## dicesium oxide (Cs₂O) (R3̄m), uniaxial strain ε = +1.5% along [11̄00]
GGA-PBE results
remark: without LO-TO splitting
top optical phonon: 269 cm⁻¹

## half-Heusler yttrium palladium bismuthide
GGA-PBE results
calculated band gap: 0.0 eV
lab value: band gap 0.1 eV (4.6 K, scanning tunnelling spectroscopy)

## CoRuCu (P3m1)
MACE-MPA-0 (machine-learned potential) results
energy of formation: 0.2 eV per atom

## HfZrNb₂O₈ (Pm), uniaxial strain ε = -0.75% along [001]
MACE-MPA-0 (machine-learned potential) results
volume: 11 Å³ per atom

## HfZr₂SiO₈ (R3̄m)
GGA-PBEsol results
density: 7.119 g/cm³
mean distance to the nearest neighbour: 2.045 Å
lattice constant a: 3.556 Å
lattice constant c: 33.05 Å
mean distance from the Si site to its 8 nearest neighbours: 2.020 Å

## GaAlSeS (P3m1), +2.4% (0001) biaxial strain
optB88-vdW results
calculated smallest direct gap: 1.137 eV

## Pt6GeSi2 (P-6), at 9 GPa
GGA-PBEsol results
lattice constant a: 6.498 Å
lattice constant c: 3.480 Å
density: 16.95 g/cm³
mean distance to the nearest neighbour: 2.448 Å

## Ca2TiPbO6 (P4/mmm)
GGA-PBE results
remark: without LO-TO splitting
top optical phonon: 777 cm⁻¹

## Sc2InN3 (C2/m)
LDA results
remark: doubtful: it includes the strain energy of another functional's geometry
energy of formation: -1.5 eV per atom

## calcite CaCO3 (R-3c), at 4 GPa
PBE0@PBE results
calculated band gap: 8.1 eV

## TaV2MoO6 (R3), -1% uniaxial strain along [0001]
GGA-PBE results
net moment: 0.3 μB per atom

## MnFeCo (I4mm), sheared by +1.12% between the [100] and [001] axes
GGA-PBEsol results
remark: doubtful
calculated band gap: 0.0 eV